Computed values

Calculations on rhombohedral elemental antimony (started as R-3m) with LDA yield a volume of 29.8 Å^3/atom. When Sb (R-3m) is measured, the volume is 29.99 Å³/atom (78 K, diffraction). With HSE06@PBE, we obtain for TaSbO5 (Pm) (-3% biaxial strain in the (001) plane) a calculated E$_{g}$ of 3.58 eV. With r2SCAN+D3(BJ), we obtain for WMoTe4 (P21/m) (-1.2% uniaxial strain along [010]) a volume of 25.9 Å^3/atom. Calculations on Ru$_{6}$MoSi$_{6}$ (P6/mmm, No. 191) with GGA-PBEsol (remark: doubtful: the average over energy may be far from the value at the Fermi level itself, and can even change the other way) yield an average DOS within approximately ±0.4 eV of the Fermi level of 0.668 states/eV per atom.